Simulation summary

HSEsol run on CdTe finished: calculated energy gap = 1.32 eV; vs experiment: band gap 1.45 eV (bulk)
PBEsol run on GeSi2O6 [#21], (100) plane strained biaxially by -1% finished: volume = 14.5 Å³/atom
PBE run on Mg [#229] finished: volume = 22.9 Å³/atom; vs experiment: Mg (P63/mmc): volume 23.24 Å³/atom (diffraction)
PBE+D3 run on trigonal Se [#154], at 2 GPa finished: calculated energy gap = 0.36 eV; vs experiment: Se (P3121) at ambient pressure: band gap 1.8 eV (298 K)
MACE-MPA-0+D3(BJ) (machine-learned potential) run on cotunnite HfO2 [#62], (010) plane strained biaxially by +1% finished: energy relative to the unstrained structure = 2.988 meV atom⁻¹, average of the two in-plane principal stresses (tension taken as positive) = 4.744 GPa
PBE run on SnGe2Se3 [#164], (0001) plane strained biaxially by +0.5% finished: volume = 24.5 Å³/atom
LDA (VWN) run on Co2SiGe [#123], under uniaxial strain of -2% in the [110] direction finished: calculated energy gap = 0.00 eV
PBE run on PbSn [R-3m], +3% biaxial strain in the (10-10) plane, other dimensions held (remark: doubtful) finished: energy relative to the unstrained structure = 13.09 meV atom⁻¹
MACE-MPA-0 (machine-learned potential) run on MoVN2 [#187], +2% (0001) biaxial strain, out-of-plane dimension fixed (remark: without LO-TO splitting) finished: highest-frequency Γ mode without LO–TO splitting = 537 cm⁻¹
PBEsol run on HfZr3Se8 [P4/mmm], at 5 GPa (remark: doubtful) finished: DOS near E_F (about ±0.4 eV) = 0.463 states/eV per atom
PET-OMAD-S (machine-learned potential) run on CsC8 [#70] finished: E_f = -0.10 eV atom⁻¹; vs experiment: CsC8 (phase not stated): formation enthalpy -84.5 kJ/mol (from graphite and excess metal)
mBJ run on SrH2GeO4 [I-42d] finished: calculated direct gap E_g,dir = 6.697 eV
PET-OMAD-S+D3(BJ) (machine-learned potential) run on GaAlAg2Te4 [#82] finished: G_H = 16.15 GPa, E_Hill = 43.96 GPa, stiffness matrix element C11 = 67.99 GPa, stiffness matrix element C12 = 46.86 GPa, stiffness matrix element C13 = 46.16 GPa, stiffness matrix element C33 = 61.26 GPa
HSE06 run on hexagonal diamond Si finished: calculated energy gap = 1.08 eV; vs experiment: band gap 1.2 eV (4-layer polytype, optical transmission)
HSE06 run on Ge11Si3 [#8] finished: calculated direct gap E_g,dir = 1.485 eV
PBE run on wurtzite GaSb [#186] finished: volume = 30.0 Å³/atom
r²SCAN run on GaCuO2 [#156], at 4 GPa finished: DOS near E_F (about ±0.2 eV) = 0.338 states/eV per atom, ⟨v_F⟩ = 1.489 10⁵ m/s, electron spin polarization in an energy window around E_F = -56.52 %, highest spin magnetic moment among all atomic sites = 0.155 μ_B
PBEsol run on GeSi3O8 [#5], under uniaxial strain of -1% in the [010] direction finished: unit cell dimension a = 7.122 Å, unit-cell parameter b = 7.039 Å, c-axis lattice parameter = 7.007 Å, calculated density = 2.693 g/cc, nearest-neighbor distance averaged over all atoms = 1.634 Å, shortest Ge–X distance (X in the first shell) = 1.741 Å
MACE-MPA-0 (machine-learned potential) run on Pd3AgCu2Sn2 [Pm], +1.6% biaxial strain in the (001) plane finished: energy relative to the unstrained structure = 3.374 meV atom⁻¹, average of the two in-plane principal stresses (tension taken as positive) = 2.076 GPa
PBEsol run on TiPbO2Se [#99] finished: hole conductivity effective mass (directional harmonic mean) = 0.534 m₀, G_H = 35.93 GPa, E_Hill = 96.27 GPa, stiffness matrix element C11 = 188.9 GPa, stiffness matrix element C12 = 86.57 GPa
PBE+D3(BJ) run on ZrVS2Se2 [#164], (0001) plane strained biaxially by +3% finished: volume = 20.9 Å³/atom
PBE run on TiPbBa2O6 [#225] finished: volume = 14.5 Å³/atom
PBEsol run on spinel Rh2ZnO4 finished: calculated energy gap = 0.85 eV; vs experiment: optical gap 2.1 eV (absorption onset, p-type)
PET-MAD-S 1.6 (machine-learned potential) run on rorisite (CaFCl), (100) plane strained biaxially by +2.4% finished: energy relative to the unstrained structure = 5.311 meV atom⁻¹, average of the two in-plane principal stresses (tension taken as positive) = 2.017 GPa
HSE06@PBE run on AuRb [#221], (001) plane strained biaxially by +2.25% finished: calculated energy gap = 0.52 eV
PBEsol run on AlFeLa2O6 [#148] finished: volume = 10.8 Å³/atom
rSCAN run on BiAuLi2 [#216], at 2.5 GPa finished: DOS near E_F (about ±0.2 eV) = 0.096 states/eV per atom
WC run on Fe2PtPdNi4 [Pmmm] finished: DOS near E_F (about ±0.2 eV) = 0.801 states/eV per atom, electron spin polarization in an energy window around E_F = -61.17 %, highest spin magnetic moment among all atomic sites = 3.003 μ_B
PBEsol run on Al4AgNiMn2 [#47] finished: magnetization M = 0.50 Bohr magnetons per atom
SevenNet-0 (machine-learned potential) run on AlScYN3 [#44] finished: E_f = -1.49 eV atom⁻¹
PBE+U run on Eu2Sc2O5 [Ima2] finished: volume = 15.2 Å³/atom
LDA run on LiBPbO4 [I-4] (remark: doubtful: it includes the strain energy of another functional's geometry) finished: E_f = -1.93 eV atom⁻¹